Simulation summary

1. A15 trimolybdenum silicide (Pm-3n, cubic): r2SCAN meta-GGA formation energy -0.33 eV atom⁻¹ [measured: formation enthalpy -125.2 kJ/mol (298 K, combustion calorimetry)]
2. AlGaNi2CoFeTi2 (Pmm2, orthorhombic), 1 + 1 superlattice: GGA-PBEsol formation energy -0.56 eV atom⁻¹
3. CaYSeS (P4/mmm), 1 + 1 superlattice: r2SCAN meta-GGA formation energy -2.25 eV atom⁻¹
4. ordered Zr0.5Ti0.5S2 (C2/m, monoclinic): rVV10 formation energy -1.55 eV atom⁻¹
5. Pd2YSiP (I4mm, tetragonal): BLYP (remark: doubtful: it includes the strain energy of another functional's geometry) formation energy -0.82 eV atom⁻¹
6. BiInSe2 (R-3m, rhombohedral): PET-OMAD-S+D3(BJ) (machine-learned potential) formation energy -0.37 eV atom⁻¹
7. rock salt niobium carbide: r2SCAN meta-GGA formation energy -0.70 eV atom⁻¹ [measured: formation enthalpy -33.2 kcal/mol (298 K)]
8. GaCr4 (I4/m, tetragonal): DFT-LDA formation energy -0.03 eV atom⁻¹
9. scandium niobate (P2_12_12, orthorhombic): RPA@r2SCAN formation energy -3.23 eV atom⁻¹
10. Y2La2GePTe2 (Cmmm, orthorhombic), 1 + 1 superlattice: GGA-PBEsol formation energy -1.32 eV atom⁻¹
11. Mn2Ca2SbAsH2 (P2_1/m, monoclinic), 2 + 2 superlattice: SCAN+rVV10 (remark: not the ground state; doubtful: it includes the strain energy of another functional's geometry) formation energy -0.57 eV atom⁻¹
12. InAuAgBa2 (Pmmn, orthorhombic), 2 + 2 superlattice: GGA-PBEsol formation energy -0.49 eV atom⁻¹
13. SnGaCr2V2C2 (P3m1, trigonal), 1 + 1 superlattice: GGA-PBEsol formation energy -0.29 eV atom⁻¹
14. Ni2Cu2RhTi (P-4m2, tetragonal), 2 + 2 superlattice: GGA-PBEsol formation energy -0.25 eV atom⁻¹
15. Tb2CuInC (P4/mmm): GGA-PBEsol formation energy -0.26 eV atom⁻¹
16. CdAgCuAuSc4 (R3m, rhombohedral), 1 + 1 superlattice: GGA-PBEsol formation energy -0.43 eV atom⁻¹
17. ordered Cd0.5Hg0.5Se0.5S0.5 (R-3m, rhombohedral), 4 + 4 superlattice: r2SCAN meta-GGA formation energy -0.37 eV atom⁻¹
18. AlRbAsH (R3m, rhombohedral): PET-MAD-S 1.6+D3(BJ) (machine-learned potential) formation energy -0.58 eV atom⁻¹
19. ordered LiLuPdSi0.5Ge0.5 (P3m1, trigonal), 3 + 3 superlattice: SevenNet-0 (machine-learned potential) formation energy -0.71 eV atom⁻¹
20. Al4In2YGd (P4/mmm, tetragonal), 1 + 1 superlattice: r2SCAN meta-GGA (remark: doubtful: it includes the strain energy of another functional's geometry) formation energy -0.41 eV atom⁻¹
21. Zn2Ti4ON (Amm2, orthorhombic), 1 + 1 superlattice: SevenNet-0 (machine-learned potential) formation energy -1.22 eV atom⁻¹
22. HfZrGa2Sn4 (Cmmm), 1 + 1 superlattice: GGA-PBEsol formation energy -0.24 eV atom⁻¹
23. NbZrCN (Pmma, orthorhombic): TPSS (remark: doubtful: it includes the strain energy of another functional's geometry) formation energy -1.12 eV atom⁻¹
24. ZrCo2SiGe (Cmmm, orthorhombic), 1 + 1 superlattice: GGA-PBEsol formation energy -0.72 eV atom⁻¹